DFT results

Hg2Zn3S2Te3 (Imm2), +1% uniaxial strain along [100]
functional: Stillinger-Weber (force field)
volume: 26.7 Å³ per atom

Nb<sub>3</sub>IrPt<sub>2</sub> intermetallic (No. 123)
functional: rev-vdW-DF2
volume: 16.2 Å³ per atom

ordered Ga<sub>0.4</sub>Al<sub>0.6</sub>As (No. 119)
functional: GFN1-xTB (tight binding)
volume: 22.6 Å³ per atom

MnP-type PdSi, -1.2% uniaxial deformation along [001]
functional: MS0
volume: 14.5 Å³ per atom
experiment: unstrained PdSi (Pnma): volume 14.65 Å³/atom (diffraction)

Zr<sub>2</sub>CO (No. 166), -1% uniaxial deformation along [0001]
functional: OFR2
volume: 12.4 Å³ per atom

LiSeS<sub>7</sub> (No. 8)
functional: HSE06+D3(BJ)
volume: 19.9 Å³ per atom

Sc4BiSb3Se4 (I4mm)
functional: PET-OMat-S (machine-learned potential)
volume: 24.7 Å³ per atom

zirconium molybdenum nitride ZrMoN (No. 129), pressurized to 4 GPa
functional: MACE-MPA-0 (machine-learned potential)
volume: 13.4 Å³ per atom

chromium iron silicide CrFe<sub>2</sub>Si (No. 139)
functional: MACE-MPA-0 (machine-learned potential)
remark: doubtful
volume: 10.8 Å³ per atom

copper silicide Cu<sub>4</sub>Si (No. 87)
functional: optPBE-vdW
volume: 12.3 Å³ per atom

FeNi<sub>3</sub>Al<sub>4</sub> intermetallic (No. 123), under biaxial strain of +1.2% in the (100) plane
functional: EAM (force field)
volume: 13.4 Å³ per atom

CeTeCl (No. 129)
functional: PBEsol+U
volume: 26.9 Å³ per atom

SrNiAgGa intermetallic (No. 160)
functional: r²SCAN
volume: 21.7 Å³ per atom

Tl2SiSe3 (P-1), -0.8% biaxial strain in the (001) plane
functional: PBEsol
volume: 27.6 Å³ per atom

LaInF6 (R-3)
functional: SevenNet-l3i5 (machine-learned potential)
volume: 21.3 Å³ per atom

ordered CdSe<sub>0.6</sub>Te<sub>0.4</sub> (No. 160), +0.75% uniaxial deformation along [0001]
functional: N12
volume: 31.0 Å³ per atom

Bi<sub>2</sub>Cs<sub>3</sub>Br<sub>9</sub> perovskite, under biaxial strain of -1.5% in the (0001) plane
functional: PBEsol
volume: 37.3 Å³ per atom
experiment: unstrained Bi2Cs3Br9 (P-3m1): volume 38.79 Å³/atom (diffraction)

Sc<sub>3</sub>Pd<sub>2</sub>Ni intermetallic (No. 123), -2% uniaxial deformation along [110]
functional: PBEsol
volume: 16.6 Å³ per atom

Li<sub>2</sub>NaBrI<sub>2</sub> (No. 139), pressurized to 3 GPa
functional: HSE06
volume: 24.1 Å³ per atom

strontium palladium platinum arsenide Sr<sub>2</sub>PdPtAs<sub>2</sub> (No. 7)
functional: r2SCAN+D3(BJ)-ATM
volume: 23.0 Å³ per atom

lithium phosphide Li<sub>7</sub>P (No. 225)
functional: BLYP
volume: 16.5 Å³ per atom

AlAgCsFrCl<sub>6</sub> (No. 216)
functional: PBEsol
volume: 26.0 Å³ per atom

InSbSTe<sub>2</sub> (No. 12)
functional: r2SCAN+D3(BJ)
volume: 29.4 Å³ per atom

Mg3BN3 (P4/mmm), +2% uniaxial strain along [001]
functional: vdW-DF3-opt1
volume: 10.8 Å³ per atom
experiment: unstrained Mg3BN3 (P63/mmc): volume 12.46 Å³/atom (diffraction)

ZnLiPO<sub>4</sub> (No. 82), +1% uniaxial deformation along [100]
functional: optB88-vdW+U
volume: 11.7 Å³ per atom
experiment: unstrained ZnLiPO4 (Cc): volume 12.02 Å³/atom (diffraction)

indium aluminum nitride In<sub>2</sub>AlN<sub>3</sub> (No. 164), under biaxial strain of -0.8% in the (0001) plane
functional: r²SCAN
volume: 11.0 Å³ per atom

GaAlAuPt<sub>3</sub>Mg<sub>4</sub> (No. 1)
functional: HSE06
volume: 17.8 Å³ per atom

titanite-type CaGe<sub>2</sub>O<sub>5</sub> (No. 15)
functional: SevenNet-0 (machine-learned potential)
volume: 11.9 Å³ per atom
experiment: CaGe2O5 (P1): volume 11.28 Å³/atom (diffraction)

CuAu-ordered Ga<sub>0.5</sub>Al<sub>0.5</sub>N (No. 115), pressurized to 4 GPa
functional: PET-OMAD-S (machine-learned potential)
volume: 10.7 Å³ per atom

CNb<sub>2</sub> (No. 164)
functional: r²SCAN
volume: 14.1 Å³ per atom

CuYTe<sub>2</sub>O<sub>8</sub> (No. 2)
functional: SOGGA
volume: 12.1 Å³ per atom

silver iridium sulfide AgIrS<sub>2</sub> (No. 166)
functional: PBEsol
volume: 19.2 Å³ per atom